DFT results

## Ca₂As (I4/mmm)
GGA-PBE results
formation energy per atom: -0.94 eV/atom

## GeSSe (P3m1)
LDA results
formation energy per atom: -0.23 eV/atom

## HfTiS₄ (Cmmm)
MACE-MPA-0 (machine-learned potential) results
formation energy per atom: -1.30 eV/atom

## TaAl (C2/m)
GGA-PBEsol results
formation energy per atom: -0.11 eV/atom
observed: TaAl (phase not stated): formation enthalpy -19.2 kcal/mol (298 K)

## LuTiAl₂O₆ (P4/mmm)
MACE-MPA-0 (machine-learned potential) results
formation energy per atom: -2.84 eV/atom

## GaAlNSb (P6̄m2)
GGA-PBE results
formation energy per atom: 0.70 eV/atom

## La2Co2Pt4P3 (I41/amd)
GGA-PBE results
formation energy per atom: -0.92 eV/atom

## IrSe₂ (P3̄m1)
PBE+D3(BJ) results
formation energy per atom: -0.26 eV/atom

## SrPbBiTaO6 (Amm2), Amm2 order with 0% unlike pairs
SevenNet-0 (machine-learned potential) results
formation energy per atom: -2.09 eV/atom

## Ce3ZrO8 (P4/mmm), started as P-4m2
SevenNet-0+D3(BJ) (machine-learned potential) results
formation energy per atom: -3.49 eV/atom

## Pb₇S₄Se₃ (R3m)
PET-OMat-S (machine-learned potential) results
formation energy per atom: -0.56 eV/atom

## ZrVCu₆ (Pmm2)
MACE-MPA-0 (machine-learned potential) results
formation energy per atom: 0.00 eV/atom

## CuSbS₂ (R3m)
PET-OMAD-S (machine-learned potential) results
formation energy per atom: -0.06 eV/atom
observed: CuSbS2 (Pnma): formation enthalpy -126.9 kJ/mol (powder, 298 K, EMF with a Cu+ solid electrolyte)

## ZrPtS₄ (P3̄m1)
MACE-MPA-0+D3(BJ) (machine-learned potential) results
formation energy per atom: -1.02 eV/atom

## Hf3GeO8 (P4/mmm)
r²SCAN results
formation energy per atom: -3.00 eV/atom

## Au₂Ni₃In₂ (Cm)
r²SCAN results
remark: doubtful: it includes the strain energy of another functional's geometry
formation energy per atom: -0.03 eV/atom

## Pb₂F₃Cl (R3m)
r²SCAN results
remark: doubtful: it includes the strain energy of another functional's geometry
formation energy per atom: -2.24 eV/atom

## Ba₃LaAs₂ (Immm)
r²SCAN results
formation energy per atom: -1.04 eV/atom

## CdS (P6̄m2)
LDA results
remark: doubtful: it includes the strain energy of another functional's geometry
formation energy per atom: -0.39 eV/atom
observed: CdS (wurtzite, P63mc): formation enthalpy -35.7 kcal/mol (298 K)

## NiAg₃ (Cmmm)
GGA-PBEsol results
remark: doubtful: it includes the strain energy of another functional's geometry
formation energy per atom: 0.20 eV/atom

## Sc₄YN₅ (R3̄m)
SevenNet-l3i5+D3(BJ) (machine-learned potential) results
formation energy per atom: -2.04 eV/atom

## Ni2InSb (Pmn21)
GGA-PBE results
formation energy per atom: -0.15 eV/atom

## FePtPd₂Ni₄ (Pmm2)
PET-OMat-S (machine-learned potential) results
formation energy per atom: -0.05 eV/atom

## Ca2H3AsO6 (P-62m)
PBEsol+D3(BJ)-ATM results
remark: doubtful: it includes the strain energy of another functional's geometry
formation energy per atom: -1.72 eV/atom

## AlWN₂ (P3̄m1)
SCAN results
remark: doubtful: it includes the strain energy of another functional's geometry
formation energy per atom: -0.67 eV/atom

## Pd₄Ni₂Ge₃ (Amm2)
GGA-PBE results
formation energy per atom: -0.38 eV/atom

## TaWAl₁₀ (P312)
SevenNet-l3i5 (machine-learned potential) results
formation energy per atom: -0.19 eV/atom

## Mg3Cd5S7Se (P3m1)
GGA-PBEsol results
formation energy per atom: -0.92 eV/atom

## In₂Ga₂P₃Sb (P3m1)
PET-OMat-S (machine-learned potential) results
remark: doubtful: it includes the strain energy of another functional's geometry
formation energy per atom: -0.17 eV/atom

## Ga₂TeS (Ima2)
TPSS results
remark: doubtful: it includes the strain energy of another functional's geometry
formation energy per atom: -0.35 eV/atom

## HgZnSeTe (P3m1)
PET-OMAD-S+D3(BJ) (machine-learned potential) results
formation energy per atom: -0.21 eV/atom

## HfZrO₄ (P4̄m2)
r²SCAN results
formation energy per atom: -3.83 eV/atom